First-principles data

Crystal, Space group, System, Method, Result, lab value
UFeC₂, #129, "zirconium atom occupying a uranium lattice site (Zr_U), on 1 of 8 sublattice sites", r²SCAN, cell length a 3.493 Å; cell length c 7.066 Å; average nearest-neighbor distance at the 13-coordinate dopant site 2.673 Å; relative change in volume per atom -0.838 %, -
BaCo₃NiO₈, #166, "iridium atom occupying a nickel lattice site (Ir_Ni), on 1 of 4 sublattice sites", r²SCAN, cell length a 5.636 Å; cell length c 18.70 Å; average nearest-neighbor distance at the 6-coordinate dopant site 1.973 Å; relative change in volume per atom 1.778 %, -
Ca₃PtZn₃, #2, "mercury atom occupying a zinc lattice site (Hg_Zn) (9-fold site), on 1 of 12 sublattice sites", r²SCAN, cell length a 4.224 Å; unit-cell parameter b 5.794 Å; cell length c 14.74 Å; average nearest-neighbor distance at the 2-coordinate dopant site 2.774 Å; relative change in volume per atom 0.854 %, -
Ti2CAs, R-3m, "V substituting for Ti, 1 in 14", r²SCAN, cell length a 3.228 Å; cell length c 17.67 Å; average nearest-neighbor distance at the 3-coordinate dopant site 2.097 Å; relative change in volume per atom -0.789 %, -
WTiMo2S8, P3m1, "Cr substituting for Mo (site 1 of 2), 1 in 6", r²SCAN+D3(BJ), cell length a 3.194 Å; cell length c 24.49 Å; average nearest-neighbor distance at the 6-coordinate dopant site 2.326 Å; relative change in volume per atom -0.763 %, -
La2Ir3Ga, R-3m, -, r²SCAN, cell length a 5.707 Å; cell length c 12.22 Å, -
cubic double perovskite Sr₂AlNbO₆, -, -, r²SCAN, cell length a 7.789 Å, a = 7.786 Å (experimental cell edge)
Zn7S6Te, R3m, -, r²SCAN, cell length a 3.885 Å; cell length c 66.68 Å, -
K₄Na₂AsBi, #187, -, r²SCAN, cell length a 5.530 Å; cell length c 10.83 Å, -
Mn, #225, "chromium substitutional (Cr_Mn), on 1 of 27 sublattice sites", r²SCAN, cell length a 3.475 Å; average nearest-neighbor distance at the 12-coordinate dopant site 2.483 Å; relative change in volume per atom 0.409 %, -
Ba2CuGe2O7, P-421m, -, r²SCAN, cell length a 8.521 Å; cell length c 5.415 Å; volumetric mass density 5.029 g/cm³; mean nearest-neighbour distance 1.920 Å; mean bond length at the Cu site for 4-fold coordination 1.944 Å, "a = 8.466, c = 5.445 Å (tetragonal, non-centrosymmetric, X-ray diffraction)"
Sr2Au3Sn4Ge, C222, "Ag substituting for Au (5-fold site), 1 in 9", r²SCAN, cell length a 6.696 Å; unit-cell parameter b 6.709 Å; cell length c 11.35 Å; average nearest-neighbor distance at the 5-coordinate dopant site 2.805 Å; relative change in volume per atom 0.181 %, -
KBr₃, #166, "selenium atom occupying a bromine lattice site (Se_Br) (2-fold site), on 1 of 24 sublattice sites", r²SCAN, cell length a 5.275 Å; cell length c 23.41 Å; average nearest-neighbor distance at the 2-coordinate dopant site 2.557 Å; relative change in volume per atom -0.181 %, -
D019 WIr₃, -, "cobalt atom occupying a tungsten lattice site (Co_W), on 1 of 6 sublattice sites", r²SCAN, cell length a 5.488 Å; cell length c 4.393 Å; average nearest-neighbor distance at the 12-coordinate dopant site 2.731 Å; relative change in volume per atom -0.808 %, -
HgGeS, P3m1, -, r²SCAN, cell length a 3.464 Å; cell length c 7.622 Å; volumetric mass density 6.399 g/cm³; mean nearest-neighbour distance 2.761 Å; shortest interatomic distance 2.410 Å, -
BaAg2SnS2Se2, C2, "P substituting for Se, 1 in 8", r²SCAN, cell length a 10.85 Å; unit-cell parameter b 7.341 Å; cell length c 6.993 Å; average nearest-neighbor distance at the 2-coordinate dopant site 2.442 Å; relative change in volume per atom -1.569 %, -
zeta′-Au₅Sn, -, "nickel atom occupying a tin lattice site (Ni_Sn), on 1 of 4 sublattice sites", r²SCAN, cell length a 5.061 Å; cell length c 14.55 Å; average nearest-neighbor distance at the 12-coordinate dopant site 2.852 Å; relative change in volume per atom -2.443 %, -
Y₂PdGa, #123, -, r²SCAN, cell length a 3.525 Å; cell length c 7.131 Å, -
CaGeO3 perovskite, Pnma, "Cr substituting for Ge, 1 in 8", HSE, cell length a 5.288 Å; unit-cell parameter b 7.437 Å; cell length c 5.255 Å; average nearest-neighbor distance at the 6-coordinate dopant site 1.907 Å; relative change in volume per atom 0.082 %, -
HfWSi, Pnma, "Sn substituting for Si, 1 in 8", r²SCAN, cell length a 6.959 Å; unit-cell parameter b 3.529 Å; cell length c 8.227 Å; average nearest-neighbor distance at the 9-coordinate dopant site 2.791 Å; relative change in volume per atom 2.421 %, -
CaPd₂Au₄, #139, "zinc atom occupying a gold lattice site (Zn_Au), on 1 of 16 sublattice sites", r²SCAN, cell length a 6.913 Å; cell length c 5.389 Å; average nearest-neighbor distance at the 9-coordinate dopant site 2.777 Å; relative change in volume per atom -0.693 %, -
CsRbHgTe, F-43m, -, HSE, cell length a 8.897 Å, -
wurtzite MgTe, P63mc, "Be substituting for Mg, 4.17% Be", HSE, cell length a 4.546 Å; cell length c 7.403 Å; average nearest-neighbor distance at the 4-coordinate dopant site 2.502 Å; relative change in volume per atom -1.654 %, -
Zr₃Ta₂AlC₂, #156, "cadmium atom occupying an aluminum lattice site (Cd_Al), on 1 of 4 sublattice sites", r²SCAN, cell length a 3.203 Å; cell length c 15.08 Å; average nearest-neighbor distance at the 12-coordinate dopant site 3.103 Å; relative change in volume per atom 0.919 %, -
Sc2BiSbTe6, P1, -, r²SCAN+D3(BJ), cell length a 4.220 Å; unit-cell parameter b 7.309 Å; cell length c 10.52 Å, -
TiHf₂C₂N, #156, -, r²SCAN, cell length a 3.195 Å; cell length c 7.800 Å, -
La₃Pt₄, #148, "yttrium atom occupying a lanthanum lattice site (Y_La), on 1 of 12 sublattice sites", r²SCAN, cell length a 13.87 Å; cell length c 5.818 Å; average nearest-neighbor distance at the 10-coordinate dopant site 3.117 Å; relative change in volume per atom -0.997 %, -
Ag₄TiSe₄, #82, "iodine atom occupying a selenium lattice site (I_Se), on 1 of 20 sublattice sites", GGA-PBEsol, cell length a 6.079 Å; cell length c 11.70 Å; average nearest-neighbor distance at the 5-coordinate dopant site 3.222 Å; relative change in volume per atom 0.744 %, -
geikielite (MgTiO3), R-3, "Mo substituting for Ti, 1 in 8", r²SCAN, cell length a 5.069 Å; cell length c 13.91 Å; average nearest-neighbor distance at the 6-coordinate dopant site 2.030 Å; relative change in volume per atom 0.818 %, -
GaNbO₄, #13, -, HSE, cell length a 4.602 Å; unit-cell parameter b 5.570 Å; cell length c 4.940 Å; volumetric mass density 5.944 g/cm³; mean nearest-neighbour distance 1.913 Å; angle between the a and c axes of the conventional cell 90.65 degrees, -
Bi₅Se₈, #216, -, r²SCAN, cell length a 12.07 Å, -
Au₄Cu₅, #139, "platinum atom occupying a copper lattice site (Pt_Cu) (next to 6 Au and 6 Cu), on 1 of 15 sublattice sites", GGA-PBEsol, cell length a 8.094 Å; cell length c 3.860 Å; average nearest-neighbor distance at the 12-coordinate dopant site 2.718 Å; relative change in volume per atom 0.975 %, -